formula & symmetry & case & functional & result & observed \\
\hline
WMoS$_{2}$Se$_{2}$ & Pm & - & GFN1-xTB (tight binding) & softest optical mode frequency at q = 0 (negative if unstable) 21.51 cm^-1 & - \\
YInN2 & R-3m & - & GGA-PBEsol & low-frequency dielectric constant 36.4 & - \\
HfZrO4 & Pc & - & GGA-PBE & atomic volume 11.5 A^3/atom & - \\
WP2 & P63/mmc & - & GGA-PBEsol & atomic volume 16.4 A^3/atom & WP2 (Cmc21): volume 14.64 Å³/atom (diffraction) \\
epsilon-Bi$_{2}$O$_{3}$ & - & under biaxial strain of +0.5% in the (100) plane & PBE+D3 & E(ε) − E(0) 0.255 meV/atom; half-trace of the in-plane stress tensor (compression negative) 0.389 GPa & - \\
InAlO$_{3}$ & R3c & - & GGA-PBE & atomic volume 10.5 A^3/atom & - \\
As1 Br1 Zn2 & R3m, No. 160 & - & PBE+D3 & atomic volume 25.6 A^3/atom & - \\
Ce$_{2}$TaPO$_{8}$ & Cm & - & SevenNet-l3i5 (machine-learned potential) & atomic volume 12.4 A^3/atom & - \\
HfZrSn2S8 & Pm & - & HSE06+D3(BJ)-ATM & computed energy gap 1.65 eV & - \\
TaSe$_{2}$ & - & two-dimensional crystal, uniaxial ΔL/L$_{0}$ = +2% along the in-plane direction orthogonal to a shortest lattice vector & GGA-PBE & softest optical mode frequency at q = 0 (negative if unstable) 128.9 cm^-1 & - \\
VSnS$_{4}$ & P$\bar{3}$m1 & - & PBE+D3(BJ) & atomic volume 19.7 A^3/atom & - \\
TaN & P6$_{3}$/mmc & - & LDA & softest optical mode frequency at q = 0 (negative if unstable) 126.1 cm^-1 & - \\